{"formula": "hexagonal SrHOCl", "sg": "P6_3mc, #186", "case": "Cl-site Te (Te(Cl)), 1 of 8 replaced", "xc": "HSE06", "calculated largest energy gap near the Fermi level [eV]": 3.862, "calculated gap between the highest occupied and lowest unoccupied levels [eV]": 0.000, "total spin magnetic moment of the cell [Bohr magnetons]": 1, "max. atomic spin moment m_s [Bohr magnetons]": 0.589}
{"formula": "beta-Y2Si2O7", "case": "Si-site Zn (Zn(Si)), 1 of 6 replaced", "xc": "HSE06", "calculated largest energy gap near the Fermi level [eV]": 3.890, "calculated gap between the highest occupied and lowest unoccupied levels [eV]": 1.628, "total spin magnetic moment of the cell [Bohr magnetons]": 2, "max. atomic spin moment m_s [Bohr magnetons]": 0.823}
{"formula": "monoclinic CaSnBr4", "sg": "C2/m, #12", "case": "neutral Ca interstitial (Ca(i)), calculated in a cell of 36 atoms", "xc": "r2SCAN0", "remark": "doubtful", "calculated largest energy gap near the Fermi level [eV]": 2.556}
{"formula": "rhombohedral Na2ZrTeO6", "sg": "R-3, #148", "xc": "HSE06", "calculated largest energy gap near the Fermi level [eV]": 4.623, "calculated gap between the highest occupied and lowest unoccupied levels [eV]": 4.623}
{"formula": "triclinic RbCN5O2", "sg": "P1, #1", "case": "N-site P (P(N)) (site 4 of 5), 1 of 20 replaced", "xc": "HSE06", "calculated largest energy gap near the Fermi level [eV]": 3.814, "calculated gap between the highest occupied and lowest unoccupied levels [eV]": 3.814}
{"formula": "orthorhombic Lu2Te3", "sg": "Fddd, #70", "case": "neutral Lu vacancy defect (Vac(Lu)) (site 1 of 2), calculated in a cell of 40 atoms", "xc": "r2SCAN", "calculated largest energy gap near the Fermi level [eV]": 0.994, "calculated gap between the highest occupied and lowest unoccupied levels [eV]": 0.000}
{"formula": "cubic ordered Hg0.75Zn0.25S", "sg": "P-43m, #215", "xc": "DD-r2SCANH", "calculated largest energy gap near the Fermi level [eV]": 1.035, "calculated gap between the highest occupied and lowest unoccupied levels [eV]": 1.035}
{"formula": "alpha-AgGaO2", "case": "Ga-site Cr (Cr(Ga)), doped with 14.3% chromium", "xc": "HSE06", "calculated largest energy gap near the Fermi level [eV]": 2.126, "calculated gap between the highest occupied and lowest unoccupied levels [eV]": 2.126, "total spin magnetic moment of the cell [Bohr magnetons]": 3, "expt.": "undoped AgGaO2 (R-3m): optical gap 2.4 eV (powder, optical onset)"}
{"formula": "monoclinic CdZn2Se2Te", "sg": "Cm, #8", "xc": "PBEsol", "calculated largest energy gap near the Fermi level [eV]": 0.772, "calculated gap between the highest occupied and lowest unoccupied levels [eV]": 0.772}
{"formula": "zinc-blende MgSe", "case": "Mg-site Rh (Rh(Mg)), doped with 12.5% rhodium", "xc": "PBEsol", "remark": "doubtful", "calculated largest energy gap near the Fermi level [eV]": 0.496, "expt.": "undoped MgSe (zinc blende, F-43m): band gap 4.05 eV (300 K)"}
{"formula": "rhombohedral ordered Rb2S0.5Se0.5", "sg": "R-3m, #166", "xc": "r2SCAN", "calculated largest energy gap near the Fermi level [eV]": 2.250, "calculated gap between the highest occupied and lowest unoccupied levels [eV]": 2.250}
{"formula": "NbCoGe", "sg": "F-43m", "xc": "DSH", "calculated largest energy gap near the Fermi level [eV]": 1.277, "calculated gap between the highest occupied and lowest unoccupied levels [eV]": 1.277}
{"formula": "AlPS2Se2", "sg": "P222", "case": "neutral S-on-Se antisite, 24-atom cell", "xc": "HSE06+D3(BJ)", "calculated largest energy gap near the Fermi level [eV]": 2.607, "calculated gap between the highest occupied and lowest unoccupied levels [eV]": 2.607}
{"formula": "BaAgSF", "sg": "P4/nmm", "case": "As substituting for S, 1 in 8", "xc": "HSE06", "calculated largest energy gap near the Fermi level [eV]": 1.724, "calculated gap between the highest occupied and lowest unoccupied levels [eV]": 0.000, "max. atomic spin moment m_s [Bohr magnetons]": 0.244}
{"formula": "LuHCl", "case": "neutral H vacancy defect (Vac(H)) in a sheet, calculated in a cell of 24 atoms", "xc": "r2SCAN", "calculated largest energy gap near the Fermi level [eV]": 0.257, "calculated gap between the highest occupied and lowest unoccupied levels [eV]": 0.000}
{"formula": "chalcopyrite CdSnP2", "xc": "B3LYP", "calculated largest energy gap near the Fermi level [eV]": 1.111, "calculated gap between the highest occupied and lowest unoccupied levels [eV]": 1.111, "expt.": "band gap 1.17 eV (chalcopyrite)"}
{"formula": "triclinic KAuI4O12", "sg": "P1, #1", "xc": "PBEsol", "calculated largest energy gap near the Fermi level [eV]": 2.261, "calculated gap between the highest occupied and lowest unoccupied levels [eV]": 2.261}
{"formula": "tetragonal GeO2", "xc": "HSE06", "calculated largest energy gap near the Fermi level [eV]": 3.742, "calculated gap between the highest occupied and lowest unoccupied levels [eV]": 3.742, "expt.": "band gap 4.68 eV (rutile)"}
{"formula": "Cu2HgSnTe4", "sg": "I-42m", "case": "Ge substituting for Sn, 1 in 4", "xc": "PBE0", "calculated largest energy gap near the Fermi level [eV]": 0.904, "calculated gap between the highest occupied and lowest unoccupied levels [eV]": 0.904}
{"formula": "tetragonal Rb3IrO4", "sg": "I4/mmm, #139", "case": "O-site Cl (Cl(O)), doped with 25% chlorine", "xc": "HSE06", "remark": "doubtful", "calculated largest energy gap near the Fermi level [eV]": 2.388}
{"formula": "tetragonal La2CdZnAs2O2", "sg": "P-4m2, #115", "case": "neutral La vacancy defect (Vac(La)), calculated in a cell of 32 atoms", "xc": "HSE06", "calculated largest energy gap near the Fermi level [eV]": 1.631, "calculated gap between the highest occupied and lowest unoccupied levels [eV]": 0.000}
{"formula": "wolframite-type InVO4", "sg": "P2/c, #13", "case": "In-site Al (Al(In)), 1 of 4 replaced", "xc": "PBEsol+U", "calculated largest energy gap near the Fermi level [eV]": 1.983, "calculated gap between the highest occupied and lowest unoccupied levels [eV]": 1.983}
{"formula": "trigonal Ga3AlB4N8", "sg": "P3m1, #156", "xc": "HSE06", "calculated largest energy gap near the Fermi level [eV]": 4.436, "calculated gap between the highest occupied and lowest unoccupied levels [eV]": 4.436}
{"formula": "CdAs2", "sg": "I4122", "xc": "HSEsol", "calculated largest energy gap near the Fermi level [eV]": 0.857, "calculated gap between the highest occupied and lowest unoccupied levels [eV]": 0.857, "expt.": "band gap 1.0 eV (tetragonal)"}
{"formula": "2H-MoS2", "sg": "P6_3/mmc, #194", "xc": "DD-PBE0", "calculated largest energy gap near the Fermi level [eV]": 1.294, "calculated gap between the highest occupied and lowest unoccupied levels [eV]": 1.294}
{"formula": "orthorhombic Cd2HgZnS4", "sg": "Pmm2, #25", "case": "neutral Cd vacancy defect (Vac(Cd)), calculated in a cell of 32 atoms", "xc": "HSE06", "calculated largest energy gap near the Fermi level [eV]": 1.812, "calculated gap between the highest occupied and lowest unoccupied levels [eV]": 0.000}
{"formula": "Hg3Zn5S8", "sg": "Pm", "xc": "BEEF-vdW", "calculated largest energy gap near the Fermi level [eV]": 0.894, "calculated gap between the highest occupied and lowest unoccupied levels [eV]": 0.894}
{"formula": "1T-PtS2", "case": "Pt-site Bi (Bi(Pt)), 1 of 9 replaced", "xc": "TM", "calculated largest energy gap near the Fermi level [eV]": 0.431, "calculated gap between the highest occupied and lowest unoccupied levels [eV]": 0.076, "expt.": "undoped PtS2 (P-3m1): band gap 0.95 eV (layer-type structure)"}
{"formula": "tetragonal AgInSiSe4", "sg": "I-4, #82", "xc": "DD-PBE0", "calculated largest energy gap near the Fermi level [eV]": 2.198, "calculated gap between the highest occupied and lowest unoccupied levels [eV]": 2.198}
{"formula": "CsNaHgS2", "sg": "C2/m", "xc": "r2SCAN+rVV10", "calculated largest energy gap near the Fermi level [eV]": 2.810, "calculated gap between the highest occupied and lowest unoccupied levels [eV]": 2.810}
{"formula": "rhombohedral RbScTl2I6", "sg": "R3, #146", "xc": "DSH", "calculated largest energy gap near the Fermi level [eV]": 4.476, "calculated gap between the highest occupied and lowest unoccupied levels [eV]": 4.476}
{"formula": "Cd9SnSe8", "sg": "Cm", "case": "close pair", "xc": "HSE06", "calculated largest energy gap near the Fermi level [eV]": 0.518, "calculated gap between the highest occupied and lowest unoccupied levels [eV]": 0.518}